| Crystal | Symmetry | Case | Theory | Remark | Result | measured |
|---|---|---|---|---|---|---|
| Zr3Si5C8 | P-4 | +1.5% biaxial strain in the (100) plane, other dimensions held | LDA | - | mh* (harmonic average over directions) 0.726 m0; ΔE vs. the undeformed cell 6.309 meV per atom; average in-plane normal stress (+ tensile, − compressive) 5.807 GPa | - |
| orthorhombic Ni2FeMn | Pmmm, no. 47 | (001)-plane biaxial strain: -1.2% | SevenNet-l3i5 (machine-learned potential) | - | ΔE vs. the undeformed cell 3.104 meV per atom; average in-plane normal stress (+ tensile, − compressive) -3.676 GPa | - |
| tetragonal Cu2LaGe2 | I4/mmm, no. 139 | - | GGA-PBEsol | - | near-Fermi-level density of states (DOS, window half-width ≈ 0.2 eV) 0.280 states/eV per atom | - |
| trigonal SnVS2Se2 | P3m1, no. 156 | (0001)-plane biaxial strain: -0.8% | PBE+D3(BJ) | - | near-Fermi-level density of states (DOS, window half-width ≈ 0.2 eV) 0.352 states/eV per atom; spin polarization around the Fermi energy 73.14 %; maximum local spin moment 1.148 μ_B; ΔE vs. the undeformed cell 1.125 meV per atom; average in-plane normal stress (+ tensile, − compressive) -1.103 GPa | - |
| orthorhombic TiTaHfO6 | Imm2, no. 44 | - | LAK | doubtful: it includes the strain energy of another functional's geometry | formation enthalpy -3.3 eV atom⁻¹ | - |
| tetragonal Sn2PbBaO6 | P4/mmm, no. 123 | - | rVV10 | doubtful: it includes the strain energy of another functional's geometry | formation enthalpy -2.0 eV atom⁻¹ | - |
| monoclinic Sn2CuAu | C2/m, no. 12 | -3% uniaxial deformation along [001] | GGA-PBEsol | - | near-Fermi-level density of states (DOS, window half-width ≈ 0.4 eV) 0.369 states/eV per atom | - |
| Bi2Te3 | - | sheet | HSE06@PBE | - | calculated smallest direct gap 1.770 eV | - |
| cubic RuFe | Pm-3m, no. 221 | - | GGA-PBEsol | - | magnetic moment 1.5 μ_B/atom | - |
| Mg2CdZnO4 | C2/m | -2% biaxial strain in the (100) plane | r²SCAN | - | atomic volume 10 Å^3/atom | - |
| tetragonal TaInCa2O6 | P4/mmm, no. 123 | - | GGA-PBE | doubtful | mh* (harmonic average over directions) 0.673 m0 | - |
| rock-salt CaS | Fm-3m, no. 225 | - | GGA-PBE | - | atomic volume 23 Å^3/atom | volume = 23.03 Å³/atom (diffraction) |
| orthorhombic AlGa2As3 | Imm2, no. 44 | (001)-plane biaxial strain: +1.6% | GGA-PBEsol | - | unit-cell parameter a 4.092 angstrom; b 12.26 angstrom; unit-cell parameter c 5.592 angstrom; density 4.631 g/cc; avg. NN distance rNN 2.474 angstrom; shortest center-to-vertex distance in the Al coordination polyhedron 2.471 angstrom | - |
| cubic Cr3Si | Pm-3n, no. 223 | (111)-plane biaxial strain: -3.6% | LAK | - | near-Fermi-level density of states (DOS, window half-width ≈ 0.2 eV) 0.625 states/eV per atom; ΔE vs. the undeformed cell 53.09 meV per atom; average in-plane normal stress (+ tensile, − compressive) -21.27 GPa | - |
| cubic ordered Mg0.75Zn0.25Te | P-43m, no. 215 | (111)-plane biaxial strain: +2% | GGA-PBE | - | mh* (harmonic average over directions) 0.345 m0; ΔE vs. the undeformed cell 5.411 meV per atom; average in-plane normal stress (+ tensile, − compressive) 1.295 GPa | - |
| trigonal InTaScC | P-3m1, no. 164 | ordered, space group P3m1, 0% unlike pairs | GGA-PBE | doubtful: it includes the strain energy of another functional's geometry | energy relative to the P-6m2 ordering 77.58 meV per atom | - |
| monoclinic PbAg4SrO4 | C2, no. 5 | (010)-plane biaxial strain: +3% | HSE | - | calculated energy gap 3.0 eV | - |
| monoclinic ordered Ge0.5Sn0.5O2 | P21/c, no. 14 | (001)-plane biaxial strain: +1.6% | HSE06@PBE | - | calculated energy gap 2.3 eV | - |
| SnGeS2 | - | sheet | LDA | doubtful | E_vac − E_VBM 4.6 eV | - |
| trigonal MoTiN2 | P-3m1, no. 164 | - | r²SCAN | - | magnetic moment 0.1 μ_B/atom | - |
| trigonal HgZn5Te6 | P3m1, no. 156 | - | LDA | - | unit-cell parameter a 4.273 angstrom; unit-cell parameter c 21.00 angstrom; density 6.466 g/cc; avg. NN distance rNN 2.599 angstrom | - |
| ZnTiO3 | Imma | - | CHGNet 0.3.0 (machine-learned potential) | - | atomic volume 10 Å^3/atom | - |
| Co2Cu2Al | Imm2 | - | GGA-PBEsol | - | longest Co bond length in the first coordination shell 2.723 angstrom | - |
| rhombohedral HfAl2CaO6 | R32, no. 155 | - | GGA-PBEsol | - | formation enthalpy -3.1 eV atom⁻¹ | - |